Lattice constant a: calculated and measured

NaGa4 (I4/mmm)
- calculated, DFT-r2SCAN: 4.19 Å
- calculated, DFT-PBEsol: 4.201 Å
- calculated, DFT-PBE: 4.283 Å
- lab: 4.226 Å
- lab: 4.23 Å (diffraction)
- lab: 4.223 Å (diffraction)

Pt2Y (Fd-3m)
- calculated, DFT-PBEsol: 7.594 Å
- calculated, DFT-PBE: 7.689 Å
- calculated, DFT (LDA): 7.55 Å
- lab: 7.59 Å (C15)
- lab: 7.594 Å (MgCu2 type (C15))

defect chalcopyrite ZnGa2Se4 (I-4)
- calculated, DFT-PBEsol: 5.505 Å
- calculated, DFT-PBE: 5.63 Å
- calculated, DFT-HSE06: 5.596 Å
- lab: 5.496 Å (thiogallate)
- lab: 5.49 Å

Cr23C6-type Fe23B6
- calculated, DFT-PBEsol: 10.45 Å
- lab: 10.67 Å (cubic)

CuSnF6 (R-3)
- calculated, DFT-PBE: 5.356 Å
- calculated, DFT-PBEsol: 5.174 Å
- lab: 5.13 Å (diffraction)

K2PtF6 (P-3m1)
- calculated, DFT-r2SCAN: 5.773 Å
- calculated, DFT-PBEsol: 5.782 Å
- calculated, DFT-PBE: 5.9 Å
- lab: 5.76 Å (trigonal)
- lab: 5.778 Å (298 K, powder X-ray diffraction)

EuAgBi (P63/mmc)
- calculated, DFT-PBEsol: 4.861 Å
- lab: 4.877 Å (diffraction)

NdVO3 (Pm-3m)
- calculated, DFT-PBEsol: 3.804 Å
- lab: 3.89 Å (diffraction)